- Mg5S4Se [I4/mmm]: DFT-LDA computed min. direct gap 2.567 eV
- Li2H4O2BrI [Pmm2], -1% uniaxial strain parallel to [001]: HSE06 hybrid DFT computed min. direct gap 5.005 eV
- SrBiBS4 [C2/m], +1.2% biaxial strain parallel to (100): HSE06 hybrid DFT computed min. direct gap 2.732 eV
- vacancy-ordered double perovskite Cs2HfCl6: r2SCAN meta-GGA computed min. direct gap 4.696 eV; vs observed: optical gap 5.6 eV (powder, photoluminescence excitation maximum of the intrinsic 375 nm emission)
- cinnabar-type HgSe [P3221], +1.5% biaxial strain parallel to (11-20): DD-r2SCANH computed min. direct gap 1.720 eV; vs observed: unstrained HgSe (F-43m): band gap 0.0 eV (zero-gap material)
- Zn2SeTe [P-4m2]: PBEsol+D3 computed min. direct gap 1.016 eV; vs observed: ZnSe0.5Te0.5 (alloy, F-43m): band gap 2.12 eV
- CsKSe [R-3m]: HSE06 hybrid DFT computed min. direct gap 2.961 eV
- SiC [P3m1], +1.5% biaxial strain in the (11-20) plane: QSGW computed min. direct gap 4.154 eV; vs observed: unstrained SiC (3C, F-43m): smallest direct gap 5.8 eV (X5v-X1c critical point transition, assigned with band calculation, reflectivity)